Simulation summary

compound; symmetry; case; method; result; measured
matlockite-type BaFCl; -; -; r²SCAN; formation energy per atom -3.64 eV per atom; -
CoFe(112̄0) surface; R3̄m, No. 166; film 7.6 angstroms in thickness; GGA-PBE; "mean nearest-neighbour (NN) spacing 2.425 angstrom; film thickness measured between the outermost atomic centers 6.348 angstrom; shortest nearest-neighbor distance 2.369 angstrom"; -
W₃Mo₂; -; (100) surface slab, ~13 Å thick ({211} of the parent cubic lattice), outermost W replaced by Ta; PBE+SOC; work function φ 3.81 eV; -
MgH4O2Cl2; C2/m; neutral Li interstitial, 36-atom cell, from the pure elements; SevenNet-l3i5 (machine-learned potential); formation energy -1.09 eV; -
HfTiSe₄; P3̄m1, No. 164; -; optB88-vdW; "DOS near E_F (about ±0.4 eV) 0.260 states/eV per atom; polycrystalline shear modulus in the Voigt-Reuss-Hill approximation 23.49 GPa; Hill Young's modulus E_H 57.82 GPa; C11 118.9 GPa; C12 26.75 GPa; C13 11.75 GPa"; -
NaCl-type cesium iodide(001) surface; -; film 11.7 angstroms in thickness; LDA; EA 1.76 eV; CsI (Pm-3m): electron affinity 0.1 eV
beta-Si3N4; P63/m; (0001) surface, 5.9 Å film; r²SCAN; ionisation energy 6.40 eV; -
CoNiSi₄; Imma, No. 74; neutral Co_Ni defect (site 1 of 2), 24-site supercell, all Δμ = 0 relative to the elemental phases; GGA-PBE; formation energy -0.24 eV; -
rock-salt zinc oxide(110) surface; -; film 10.7 angstroms in thickness; r²SCAN; ionisation energy 5.21 eV; ZnO (P63mc): ionisation energy 7.3 eV (n-type, photoelectric emission)
lutetium monosulfide; -; (001) surface slab, thickness ≈ 11 Å, Sc substituted for the outermost Lu; r²SCAN; DOS near E_F (about ±0.2 eV) 0.586 states/eV per atom; -
NiAs-type nickel bismuthide; -; Pb_Bi defect, 1-in-16 replacement; GGA-PBEsol; substitution energy 0.20 eV; -
Mg₃ZnO₄(112̄0) surface; R3̄m, No. 166; film 7.5 angstroms in thickness; GGA-PBEsol; EA 3.33 eV; -
theta-alumina(100) surface; -; film 11.5 angstroms in thickness; HSE06@PBE; ionisation energy 8.29 eV; -
Ba₂ZrTiO₆; Fm3̄m, No. 225; -; PBE0; computed band-gap energy 4.48 eV; Ba2ZrTiO6 (alloy, Pm-3m): band gap 3.3 eV (diffuse reflectance)
Pb₄SnSe₅(010) surface; R3̄m, No. 166; film 8.6 angstroms in thickness; SevenNet-l3i5 (machine-learned potential); surface energy σ 0.21 J m⁻²; -
Ta₃CN₂; Amm2, No. 38; -; PET-OMAD-S (machine-learned potential); mean atomic volume 11.5 Å^3/atom; -